orthorhombic intermetallic TaNb₄Mo (Cmmm), uniaxially strained by -1% along [100] / DFT (PBEsol) / mean atomic volume: 17.0 Å³ per atom
MnGaGe (P4/nmm), -2.4% biaxial strain in the (100) plane / r2SCAN+rVV10 / mean atomic volume: 14.9 Å³ per atom
cubic intermetallic HfFe₅ (F-43m), uniaxially strained by +2.4% along [110] / r2SCAN meta-GGA / mean atomic volume: 13.5 Å³ per atom
rhombohedral BaCaSbBr (R-3m) / DFT-LDA / mean atomic volume: 35.4 Å³ per atom
tetragonal intermetallic Y₂PtNi (P4/mmm) / MACE-MPA-0 (machine-learned potential) / mean atomic volume: 20.6 Å³ per atom
tetragonal MgAgP (magnesium silver phosphide) (P4/nmm) / rMS-RPBEl / mean atomic volume: 17.8 Å³ per atom
trigonal CdSnF₆ (cadmium tin fluoride) (P312) / PBEsol+D3(BJ) / mean atomic volume: 14.2 Å³ per atom [experiment: CdSnF6 (R-3): volume 15.06 Å³/atom (diffraction)]
trigonal BaTaNbF₆ (barium tantalum niobium fluoride) (P312) / optPBE-vdW / mean atomic volume: 15.5 Å³ per atom
rhombohedral MgCdSTe (R3m), +1% (0001) biaxial strain / r2SCAN meta-GGA / mean atomic volume: 29.1 Å³ per atom
cubic intermetallic Nb₃Rh (Pm-3n), +0.75% (001) biaxial strain / r2SCAN-L / mean atomic volume: 17.4 Å³ per atom [experiment: unstrained Nb3Rh (Pm-3n): volume 16.73 Å³/atom (diffraction)]
Heusler TiCo₂Al (Fm-3m), +3.6% (001) biaxial strain / EAM (force field) / mean atomic volume: 14.0 Å³ per atom
trigonal InGaAl₆N₈ (indium gallium aluminum nitride) (P3m1) / PET-MAD-S 1.6 (machine-learned potential) / mean atomic volume: 11.2 Å³ per atom